Computed values

r2SCAN run on TiVBN [Cmcm] finished: shear modulus = 212 GPa, Young's modulus = 510 GPa
r2SCAN+U fit to orders, Monte Carlo run on KFe2F7 [I4/mmm] finished: Néel temperature by the fit to orders = 176 K
HSEsol run on K2Na2BeP2 [R-3m] finished: volume = 27.4 Å³ per atom
HSE06 run on CoTeO4 [I41md] finished: largest atomic moment = 2.60 μB, magnetisation = 0.00 T, lead of parallel spins over the best other order = -9 meV per magnetic atom
r2SCAN+U run on CrTiSbO6 [P42nm] finished: largest atomic moment = 2.43 μB, magnetisation = 0.00 T, lead of parallel spins over the best other order = -3 meV per magnetic atom
PBE run on ZrMn2Si2 [I4/mmm] finished: formation energy = -0.61 eV per atom
derived from r2SCAN and from the RPA on formation and cohesion (on PBE's orbitals) run on half-Heusler ZrPtSn finished: correction by the RPA to the formation energy = 0.03 eV per atom
r2SCAN+rVV10 run on KZr3Te6 [R-3] finished: density = 4.93 g/cm³, energy above competing phases = -2 meV/atom, cohesive energy = 4.51 eV/atom, states at Fermi level = 0.38 per eV per atom
r2SCAN+U run on K4Mn3F12 [P2/m] finished: density = 3.27 g/cm³, energy above competing phases = -14 meV/atom
r2SCAN+rVV10 run on Ra4CuO5 [Cmcm] finished: largest atomic moment = 0.46 μB, magnetisation = 0.00 T, lead of parallel spins over the best other order = -60 meV per magnetic atom
r2SCAN run on BaMo3Bi3 [P63/m] finished: magnetic moment = 0.00 μB per atom
r2SCAN run on GdBiO3 [R-3] finished: largest atomic moment = 6.85 μB, magnetisation = 0.00 T, lead of parallel spins over the best other order = -3 meV per magnetic atom
PBE run on CaCl2 [Pnma] finished: density = 2.29 g/cm³, energy above competing phases = 15 meV/atom, cohesive energy = 4.02 eV/atom; vs lab value: CaCl2 (Pnnm): density 2.15 g/cm³ (given as specific gravity), cohesive energy 296.2 kcal/mol (298 K)
r2SCAN+rVV10 run on RbReNCl5 [I4/mmm] finished: density = 3.17 g/cm³, cohesive energy = 3.70 eV/atom
HSE06 run on RbBi2F7 [Cmm2] finished: theoretical least direct gap = 5.62 eV, density = 5.64 g/cm³
r2SCAN+rVV10 run on Bi2OCl2F2 [C2/m], (001) surface finished: ionization energy = 7.49 eV
r2SCAN+rVV10 run on CsInO2 [I-42d] finished: magnetic moment = 0.00 μB per atom
G0W0 from r2SCAN run on KLiZnS2 [I-4m2] finished: theoretical excess of the least direct gap over the band gap by G0W0, before the exciton = 0.05 eV
a Pourbaix diagram (r2SCAN+rVV10, with tabulated energies of ions and oxides) run on TlGaSe2 [I4/mcm] finished: largest share of its atoms other than O and H that dissolve or leave as gas at pH 1 from −0.7 to 0.7 V = 100 %, volume of the solids with oxygen that it turns into where it is least stable at pH 1 from −0.7 to 0.7 V, over its own = 0.0, largest driving force to decompose in water at pH 1 from −0.7 to 0.7 V = 0.77 eV per atom
r2SCAN+U+rVV10 run on Li2MnBr4 [I41/amd] finished: volume = 23.3 Å³ per atom
PBEsol run on AgBiOBr2 [P21/m] finished: magnetic moment = 0.00 μB per atom
r2SCAN run on IrVO4 [Cmcm] finished: density = 6.89 g/cm³, energy above competing phases = 42 meV/atom, cohesive energy = 5.62 eV/atom
r2SCAN run on HfZr2O6 [P42/nmc] finished: electronic permittivity = 4.96, lowest optical vibration at Γ = 25 cm⁻¹, highest vibration at Γ, with the longitudinal shift = 738 cm⁻¹
r2SCAN+U run on NaMnSbO4 [Imma] finished: magnetic moment = 0.00 μB per atom
r2SCAN run on SrIn2S4 [Fddd] finished: volume = 26.3 Å³ per atom; vs lab value: volume 25.66 Å³/atom (diffraction)
r2SCAN run on perovskite KCuF3 [I4/mcm], bands: r2scan finished: width of the frontier d band = 2.82 eV, strongest hopping in the frontier d bands = 0.375 eV, dimensions in which the strong hoppings join the ions = 3, spread of the frontier d orbitals' levels = 1.50 eV
r2SCAN run on K2NaAuH5 [I4/mcm] finished: magnetic moment = 0.00 μB per atom
r2SCAN run on K3FeO5 [I4/mcm] finished: formation energy = -1.40 eV per atom
r2SCAN+U run on Li3MnCl5 [P2/m] (remark: the magnetic order is undecided) finished: largest atomic moment = 4.51 μB, magnetisation = 0.32 T, lead of parallel spins over the best other order = 0.0 meV per magnetic atom
r2SCAN+rVV10 run on Na3MoCl6 [P-31c] finished: magnetic moment = 0.00 μB per atom
r2SCAN+rVV10 run on Hf2Zr3SnSb3 [Cmcm] finished: magnetic moment = 0.00 μB per atom
r2SCAN+rVV10 run on Cd(OH)2·4H2O [P1] finished: density = 2.64 g/cm³, cohesive energy = 3.52 eV/atom